ScFeO3 (R3c): theory against experiment

### Lattice constant a
| source | value | notes |
|---|---|---|
| PBEsol | 5.053 Å | calculated |
| experiment | 5.197 Å | powder |

### Lattice constant c
| source | value | notes |
|---|---|---|
| PBEsol | 13.27 Å | calculated |
| experiment | 13.936 Å | powder |